{"compound": "AuBa₂IO₂", "space_group": "R3̄m", "method": "GGA-PBEsol", "volume per atom [Å^3/atom]": 28}
{"compound": "Ti2CrH2", "space_group": "I4/mmm", "method": "HSE06 hybrid DFT", "volume per atom [Å^3/atom]": 10}
{"compound": "Ti2MoGa", "space_group": "P4/mmm", "method": "r2SCAN+SOC", "volume per atom [Å^3/atom]": 16}
{"compound": "MgZn5S2Se4", "space_group": "Cm", "system": "-1% uniaxial strain along [001]", "method": "r2SCAN meta-GGA", "volume per atom [Å^3/atom]": 22}
{"compound": "I₂KTl", "space_group": "R3m", "method": "MACE-MPA-0 (machine-learned potential)", "volume per atom [Å^3/atom]": 47}
{"compound": "CsRbZn2Bi2", "space_group": "P4mm", "method": "MACE-MPA-0 (machine-learned potential)", "volume per atom [Å^3/atom]": 36}
{"compound": "AlGaN₄Sc₂", "space_group": "C2/m", "method": "PET-MAD-S 1.6 (machine-learned potential)", "volume per atom [Å^3/atom]": 10}
{"compound": "GaInO₂", "space_group": "R3̄m", "method": "DFT-LDA", "volume per atom [Å^3/atom]": 12}
{"compound": "AlLa₂Ni₂", "space_group": "Immm", "method": "HISS", "volume per atom [Å^3/atom]": 21}
{"compound": "Al₃Ti₂", "space_group": "P4/m", "method": "LAK", "volume per atom [Å^3/atom]": 16}
{"compound": "AsBi₃Tl₄", "space_group": "P4̄3m", "method": "GGA-PBEsol", "volume per atom [Å^3/atom]": 38}
{"compound": "BaCoO₈Si₂Sr₂", "space_group": "P3̄m1", "method": "HSE06 hybrid DFT", "volume per atom [Å^3/atom]": 13}
{"compound": "Mg₄PbSeTe₄", "space_group": "I4/mmm", "system": "under 6 GPa pressure", "method": "HISS+SOC", "volume per atom [Å^3/atom]": 24}
{"compound": "Nb2Co3Ni3", "space_group": "C222", "method": "r2SCAN meta-GGA", "volume per atom [Å^3/atom]": 12}
{"compound": "Hg₆SSeTe₄", "space_group": "C2", "method": "GGA-PBEsol", "volume per atom [Å^3/atom]": 28}
{"compound": "CoNiP₄W₂", "space_group": "P3̄m1", "method": "r2SCAN meta-GGA", "volume per atom [Å^3/atom]": 13}
{"compound": "Au₄Zn₃Zr", "space_group": "P4/mmm", "method": "GGA-PBEsol", "volume per atom [Å^3/atom]": 16}
{"compound": "caesium tin chloride (CsSnCl₃)", "space_group": "I4/mcm", "method": "GGA-PBEsol", "volume per atom [Å^3/atom]": 33, "experiment": "CsSnCl3 (Pm-3m): volume = 33.35 Å³/atom (diffraction)"}
{"compound": "TaNi2Si2", "space_group": "I4/mmm", "method": "AM05", "volume per atom [Å^3/atom]": 13}
{"compound": "3R-tantalum disulphide", "system": "(0001) biaxial strain, ε = -2%", "method": "optB88-vdW", "volume per atom [Å^3/atom]": 19, "experiment": "unstrained TaS2 (Fmm2): volume = 35.06 Å³/atom (diffraction)"}
{"compound": "Ge₃NiSr", "space_group": "Fmm2", "method": "r2SCAN meta-GGA", "volume per atom [Å^3/atom]": 19}
{"compound": "CrRbSe₂", "space_group": "R3m", "method": "r2SCAN+rVV10", "volume per atom [Å^3/atom]": 26}
{"compound": "CdHg₄S₃Te₂", "space_group": "Cm", "method": "r2SCAN meta-GGA", "volume per atom [Å^3/atom]": 29}
{"compound": "AlBrHgTe", "space_group": "P3m1", "method": "GGA-PBEsol", "volume per atom [Å^3/atom]": 33}
{"compound": "rocksalt lead monosulfide", "system": "(111) biaxial strain, ε = -1%", "method": "DFT-LDA", "volume per atom [Å^3/atom]": 25, "experiment": "unstrained PbS (Fm-3m): volume = 26.15 Å³/atom (diffraction)"}
{"compound": "AlO₄W", "space_group": "C2/m", "method": "HSE06 hybrid DFT", "volume per atom [Å^3/atom]": 10, "experiment": "volume = 9.78 Å³/atom (diffraction)"}
{"compound": "HfO₈Si₂Ti", "space_group": "I4̄m2", "method": "r2SCAN meta-GGA", "volume per atom [Å^3/atom]": 10}
{"compound": "Al₂As₃In₂P", "space_group": "P3m1", "system": "(101̄0) biaxial strain, ε = -2.4%", "method": "PET-MAD-S 1.6 (machine-learned potential)", "volume per atom [Å^3/atom]": 24}
{"compound": "PbSSeSn", "space_group": "R3̄m", "system": "(0001) biaxial strain, ε = -1%", "method": "r2SCAN+rVV10", "volume per atom [Å^3/atom]": 26}
{"compound": "BaGa", "space_group": "R-3m", "system": "-1.5% uniaxial strain along [11-20]", "method": "PET-OMat-S (machine-learned potential)", "volume per atom [Å^3/atom]": 40}
{"compound": "RbMoSeO6", "space_group": "P312", "system": "+3% uniaxial strain along [11-20]", "method": "GGA-PBEsol", "volume per atom [Å^3/atom]": 16}
{"compound": "rhombohedral elemental antimony", "space_group": "R3̄m", "system": "(101̄0) biaxial strain, ε = +3%", "method": "GGA-PBEsol", "volume per atom [Å^3/atom]": 31, "experiment": "unstrained Sb (R-3m): volume = 30.14 Å³/atom (diffraction)"}